When tetragonal ordered Cs0.5Na0.5Br [P4/nmm] ((001) in-plane biaxial strain of -1.5%) is calculated with r²SCAN, the V/N is 37.3 Å³/atom.
When tetragonal MgF2 ((110) in-plane biaxial strain of +2%) is calculated with GGA-PBEsol, the ε(0) is 5.8. In experiments on MgF2 (P42/mnm), the static permittivity is 5.29 (at 300 K, by the two-fluid substitution method, on a polycrystal).
We ran SCAN on rhombohedral SrBiSbB2O7 [R3] (remark: doubtful: it includes the strain energy of another functional's geometry) and found that its formation enthalpy is -2.24 eV per atom.
When orthorhombic MgAg2GeTe4 [Ama2] is calculated with GGA-PBEsol, the V/N is 31.1 Å³/atom.
We ran HSE on triclinic Rb2Li2ZrS4 [P1] (remark: doubtful: it includes the strain energy of another functional's geometry) and found that its total energy with respect to the C222 configuration with 100% unlike-atom pairs is 110.4 meV per atom.
We ran r²SCAN+rVV10 on tetragonal RuCo4Al5 [P4/mmm] and found that its calculated energy gap is 0.00 eV.
When Ca2ScAgS4 [P2/m] (+1.2% uniaxial strain along [100]) is calculated with r²SCAN, the calculated min. direct gap is 1.262 eV.
We ran LDA on C8H7BrO2 [P-1] (at 8 GPa) and found that its electron band mass is 3.08 m_0.
When Nb6Cr2Sn [Imm2] (-1.5% biaxial strain in the (001) plane) is calculated with GGA-PBEsol, the reflectance at 589 nm is 61.94 %, the refractive index at 589 nm is 3.398, the extinction coefficient κ (λ = 589 nm) is 4.046, the refractive index at 193 nm is 1.091 and the extinction coefficient κ (λ = 193 nm) is 2.719.
When CrCo3Te4 [P-43m] is calculated with MACE-MPA-0 (machine-learned potential) (remark: without LO-TO splitting), the top zone-centre optical mode is 242 cm⁻¹.
We ran HSE on Sc2HfZr3Zn6 [I4mm] and found that its calculated energy gap is 0.00 eV.
When Hf2MnCo3 [R-3m] (-1.5% biaxial strain in the (0001) plane) is calculated with GGA-PBEsol, the strain along the (0001) plane normal is 1.182 %.
When monoclinic Cu4NiSn [C2] is calculated with GGA-PBEsol, the V/N is 12.7 Å³/atom.
We ran r²SCAN+D3(BJ) on CdTe [Pnma] and found that its bulk modulus K is 18 GPa. Experimentally, CdTe (cubic, F-43m) has a bulk modulus of 42.4 GPa (298 K).
We ran GGA-PBEsol on orthorhombic Be3MoN3 [Cmcm] and found that its V/N is 10.0 Å³/atom.
We ran r²SCAN on PtNiCu3Al5 [Cm] and found that its V/N is 13.8 Å³/atom.
When monoclinic ordered Ge0.5Sn0.5S0.25Te0.625Se0.125 [P2/m] ((001) in-plane biaxial strain of -1.5%) is calculated with r²SCAN, the elastic strain energy is 3.425 meV per atom and the ⟨σ_∥⟩ (tension positive) is -1.331 GPa.
When CoPt2Cu2 [P-3m1] (-2.4% uniaxial strain along [0001]) is calculated with PBEsol+DMFT, the largest long-lived d-shell local moment in the paramagnetic state is 1.433 μ_B, the maximum instantaneous local moment of a d shell is 1.807 μ_B and the mass enhancement m*/m is 3.194.
When orthorhombic Au3SbO6 [Cmmm] is calculated with r²SCAN+D4, the DOS near E_F (about ±0.2 eV) is 0.340 states/eV per atom.
When rhombohedral ordered Cd0.4Zn0.6S0.4Te0.6 [R3m] ((0001) in-plane biaxial strain of -1%) is calculated with Stillinger-Weber (force field), the elastic strain energy is 2.184 meV per atom and the ⟨σ_∥⟩ (tension positive) is -1.352 GPa.
We ran PET-OMAD-S (machine-learned potential) on triclinic ordered MgHf0.5Ti0.5N2 [P-1] (chemically ordered, P-1) (remark: doubtful: the cells may differ in a second way, such as a distortion that only some of them made, so their differences needn't come from the stated change) and found that its energy per atom referenced to the P2/m atomic arrangement is -3.522 meV per atom.
We ran r²SCAN on antifluorite Mg2Si (+1.6% [111] uniaxial strain) and found that its elastic strain energy is 1.933 meV per atom and its uniaxial stress (tension positive) is 1.813 GPa.
We ran MACE-MPA-0 (machine-learned potential) on tetragonal ordered TiFeCoAl0.5Ga0.5 [P-4m2] and found that its bulk modulus K is 187 GPa.
When tetragonal zircon BiVO4 (+0.75% [001] uniaxial strain) is calculated with LDA, the elastic strain energy is 0.537 meV per atom and the uniaxial stress (tension positive) is 1.780 GPa.
We ran SevenNet-l3i5 (machine-learned potential) on rhombohedral VZrCN [R3m] (-0.5% [0001] uniaxial strain) and found that its V/N is 10.6 Å³/atom.
When hexagonal Zr4GaCdC2 [P-6m2] is calculated with LAK, the DOS near E_F (about ±0.2 eV) is 0.428 states/eV per atom.
When rhombohedral Pb3Sn2SSe4 [R3m] is calculated with HSE, the calculated energy gap is 0.34 eV.
When B2O3-I (initial structure: P31) is calculated with GGA-PBEsol (remark: without LO-TO splitting), the top zone-centre optical mode is 1452 cm⁻¹.
We ran HSE06+D3 on TiSn2S3Se3 [R3] (+1% uniaxial strain along [11-20]) and found that its avg. transverse strain ε_T is -0.310 %.
When tetragonal Ru2Co5Ni [I4/mmm] is calculated with GGA-PBEsol (remark: without LO-TO splitting), the top zone-centre optical mode is 288 cm⁻¹.
We ran GGA-PBEsol on CsRbNa2Cd2O4 [C2] and found that its hole effective mass (harmonic mean over directions) is 1.261 m_0.
When trigonal CaBSbO5 [P3121] is calculated with r²SCAN (remark: doubtful), the hole effective mass (harmonic mean over directions) is 1.738 m_0.